DFT results

| Crystal | Symmetry | lab value | Theory | Remark | E$_{f}$ [eV per atom] |
|---|---|---|---|---|---|
| trigonal Hg$_{3}$S$_{2}$Se | #156 | - | PBE+D3(BJ) | doubtful: it includes the strain energy of another functional's geometry | -0.20 |
| hexagonal InGaTe$_{2}$ | #186 | - | PBE+D3(BJ) | - | -0.26 |
| L11 PtCo | R-3m | PtCo (P4/mmm): formation enthalpy = -25 kJ/mol (thermochemical compilation) | PET-OMat-S (machine-learned potential) | not the ground state | -0.04 |
| orthorhombic MgNiSn$_{2}$H$_{6}$ | #38 | - | rev-vdW-DF2 | - | 0.19 |
| CaTaFe4 | F-43m | - | r2SCAN | doubtful: it includes the strain energy of another functional's geometry | 0.28 |
| tetragonal Fe$_{2}$Co$_{3}$Au$_{3}$ | #115 | - | SevenNet-0 (machine-learned potential) | - | 0.17 |
| sillimanite (Al$_{2}$SiO$_{5}$) | - | formation enthalpy = -2587.8 kJ/mol, or -3.3526 eV/atom (sillimanite, 298 K) | SevenNet-0 (machine-learned potential) | - | -2.97 |
| trigonal Au$_{2}$ClI | #156 | - | PET-MAD-S 1.6 (machine-learned potential) | - | 0.04 |
| monoclinic W$_{2}$MoS$_{4}$Se$_{2}$ | #8 | - | PET-OMat-S (machine-learned potential) | doubtful: it includes the strain energy of another functional's geometry | -0.73 |
| Sn4ZrGe3 | P3m1 | - | LDA | - | 0.22 |
| monoclinic Ta$_{2}$Mo$_{2}$S$_{5}$Te$_{3}$ | #8 | - | r2SCAN+D3(BJ)-ATM | doubtful: it includes the strain energy of another functional's geometry | -0.80 |
| hexagonal NaSr$_{2}$AsI$_{2}$ | #187 | - | PBEsol | - | -1.39 |